DFT results

We ran N12 on La2CoFeSi4 [Amm2] and found that its volume per atom is 17 Å³ per atom.

We ran SCAN on tetragonal Pb<sub>3</sub>MgS<sub>4</sub> [P4/mmm] (+1% biaxial strain in the (001) plane) and found that its volume per atom is 25 Å³ per atom.

When KLuTe2 [P63/mmc] is calculated with MACE-MPA-0 (machine-learned potential), the volume per atom is 35 Å³ per atom.

We ran PET-OMAD-S (machine-learned potential) on monoclinic Al<sub>3</sub>Ga<sub>3</sub>S<sub>6</sub>TeSe<sub>2</sub> [Cm] (+1% biaxial strain in the (001) plane) and found that its volume per atom is 23 Å³ per atom.

We ran r²SCAN on tetragonal PtZn<sub>8</sub> [I4/mmm] and found that its volume per atom is 14 Å³ per atom.

We ran r2SCAN+D4+SOC on Cd2Hg2STe3 [P3m1] (-1% biaxial strain in the (0001) plane) and found that its volume per atom is 32 Å³ per atom.

When hexagonal Ca<sub>2</sub>PdCuP<sub>2</sub> [P-6m2] (-1% biaxial strain in the (0001) plane) is calculated with GGA-PBEsol, the volume per atom is 19 Å³ per atom.

We ran GGA-PBEsol on orthorhombic MgNi<sub>2</sub>O<sub>5</sub> [Cmcm] (spins alternating (110) planes) and found that its volume per atom is 13 Å³ per atom.

When trigonal Ta<sub>3</sub>TiC<sub>2</sub>Si<sub>2</sub> [P3m1] is calculated with GGA-PBEsol, the volume per atom is 13 Å³ per atom.

When stannite CZSiS [I-42m] (+1.6% biaxial strain in the (110) plane) is calculated with PET-OMat-S (machine-learned potential), the volume per atom is 19 Å³ per atom. In the lab, unstrained Cu2ZnSiS4 (Pmn21) shows a volume of 18.26 Å³/atom (296 K, diffraction).

When orthorhombic ordered Si<sub>0.75</sub>Ge<sub>0.25</sub>C [Amm2] is calculated with vdW-DF3-opt2, the volume per atom is 11 Å³ per atom.

When Ni5GaSe2 [I4/mmm] (-2% biaxial strain in the (001) plane) is calculated with r2SCAN+rVV10, the volume per atom is 14 Å³ per atom.